Calculated properties

DFT (PBEsol) predicts that SnAg2F6 (space group No. 162) (remark: doubtful) has a hole conductivity effective mass (directional harmonic mean) of 2.595 mₑ. DFT (r2SCAN) predicts that magnesium pyrovanadate (space group No. 2) (+0.8% axial strain in the [100] direction) has a calculated bandgap of 3.10 eV. DFT-LDA gives Hg2Mg2Se3Te (space group No. 160) (-1% (11-20) biaxial strain) (remark: doubtful: the gap is so narrow that the bands may be crossed or inverted) a calculated min. direct gap of 0.058 eV. HSE06+D3 gives LaHBrI (space group No. 160) a mean atomic volume of 28.3 Å³ per atom. PET-OMAD-S (machine-learned potential) gives rubidium hydroselenide (space group No. 11) (remark: without LO-TO splitting) a highest Γ-point phonon frequency of 2277 1/cm. DFT (r2SCAN) predicts that Zn3CdBe3Te7 (space group No. 160) has a lowest Γ-point phonon frequency excluding acoustic modes (imaginary reported as negative) of 23.59 1/cm, a Tr(κ_L)/3 at 300 K of 8.632 W m-1 K-1, a lattice thermal conductivity κ_⊥ (normal to c) at 300 K of 10.29 W m-1 K-1, a κ_L along the c axis at 300 K of 5.307 W m-1 K-1 and a mean κ_lat of the monoisotopic crystal at T = 300 K of 9.096 W m-1 K-1. hybrid DFT (HSE06) gives AlInLi2Se4 (space group No. 82) a calculated bandgap of 3.20 eV. EAM (force field) gives Cu8Ni3Co (space group No. 164) a C44 of 52.71 GPa, a highest zone-center phonon frequency of the computed cell of 293.8 1/cm, an enthalpy of mixing ΔH_mix from the P-3m1 end members NiCu2 and CoCu2 of 0.160 meV per atom, a Voigt-Reuss-Hill Poisson ratio ν_VRH of 0.296, a longitudinal sound speed in the polycrystalline material of 4.920 km s⁻¹ and a v_t (polycrystal) of 2.647 km s⁻¹. DFT-LDA predicts that Ga2AgAsSe2 (space group No. 119) has a mean atomic volume of 23.2 Å³ per atom. rSCAN gives Hf2TiSi6 (space group C222) a mean atomic volume of 15.5 Å³ per atom. DFT (PBEsol) predicts that MgAg2SiS4 (space group I-42m) has a mean atomic volume of 21.1 Å³ per atom. PET-OMat-S (machine-learned potential) gives CuZr4In (space group No. 123) a mean atomic volume of 21.2 Å³ per atom. optPBE-vdW predicts that ordered Cs1.5Rb0.5Se (space group No. 115) has a hole conductivity effective mass (directional harmonic mean) of 2.115 mₑ, a Hill-averaged shear modulus G_H of 4.88 GPa, a modulus of elasticity (Hill average) of 13.04 GPa, a C11 of 19.59 GPa and a C12 of 11.53 GPa. BEEF-vdW predicts that ReMoSi (space group No. 189) has a formation energy of -0.21 eV atom⁻¹. DD-r2SCANH gives germanium oxide (space group No. 141) a calculated min. direct gap of 6.610 eV. In the lab, GeO2 (rutile, P42/mnm) shows a band gap of 4.68 eV (10 K, optical absorption). DFT (r2SCAN) gives Sn3Si7 (space group I-4m2) (at 1 GPa) a relative volume variation of -1.301 %.